We ran SevenNet-0+D3(BJ) (machine-learned potential) on Zn3V2O8 (Cmce) (+1.6% biaxial strain in the (100) plane) and found that its volume is 11.6 Å³/atom.

We ran r²SCAN on orthorhombic Na2GeO3 (Cmc21, orthorhombic) ((001)-plane biaxial strain: -3%) and found that its volume is 13.3 Å³/atom. When unstrained Na2GeO3 (Cmc21) is measured, the volume is 13.78 Å³/atom (diffraction).

We ran r²SCAN on tetragonal KLaHf2Se6 (P4/mmm, tetragonal) and found that its volume is 27.8 Å³/atom.

When delafossite PdCoO2 (R-3m) (-4.5% uniaxial strain along [1-100]) is calculated with GGA-PBEsol, the volume is 9.9 Å³/atom.

We ran MACE-MPA-0 (machine-learned potential) on beta-Fe2PO5 (+0.8% [001] uniaxial strain) and found that its volume is 11.7 Å³/atom. Experimentally, unstrained Fe2PO5 (I41/amd) has a volume of 11.13 Å³/atom (17 K, diffraction).

We ran DFT-LDA on rhombohedral SiC (R-3m, rhombohedral) and found that its volume is 10.8 Å³/atom. In experiments on SiC (R3m), the volume is 10.34 Å³/atom (diffraction).

When monoclinic CdZnSeTe (Pm, monoclinic) is calculated with Stillinger-Weber (force field), the volume is 28.0 Å³/atom.

We ran PET-MAD-S 1.6 (machine-learned potential) on orthorhombic Ta2O5 (Cmmm, orthorhombic) ((010)-plane biaxial strain: +2.4%) and found that its volume is 14.3 Å³/atom. Experiment gives unstrained Ta2O5 (Pmmm) a volume of 12.73 Å³/atom (diffraction).

When hexagonal MoSbBr (P-6m2, hexagonal) (pressurized to 1 GPa) is calculated with DFT-LDA, the volume is 21.0 Å³/atom.

We ran GGA-PBEsol on hcp Cu (P63/mmc) and found that its volume is 11.4 Å³/atom. Experiment gives Cu (Fm-3m) a volume of 11.58 Å³/atom (diffraction).

When orthorhombic LiNi3Cu3Ge (Amm2, orthorhombic) is calculated with GGA-PBEsol, the volume is 11.2 Å³/atom.

We ran MACE-MPA-0 (machine-learned potential) on trigonal Au2PbSnO4 (P-3m1, trigonal) (pressurized to 2.5 GPa) and found that its volume is 16.6 Å³/atom.

When rutile IrO2 is calculated with GGA-PBEsol, the volume is 10.5 Å³/atom. In experiments on it, the volume is 10.68 Å³/atom (diffraction).

We ran GGA-PBEsol on monoclinic CaHfMn4Si4 (C2/m, monoclinic) and found that its volume is 14.5 Å³/atom.

We ran revPBE+D3(BJ) on aktashite (Cu6Hg3As4S12) (+1% [0001] uniaxial strain) and found that its volume is 19.7 Å³/atom. When unstrained Cu6Hg3As4S12 (R3) is measured, the volume is 20.43 Å³/atom (diffraction).

We ran r2SCAN+D3(BJ) on monoclinic TaSnPt2Te8 (P2/m, monoclinic) and found that its volume is 27.9 Å³/atom.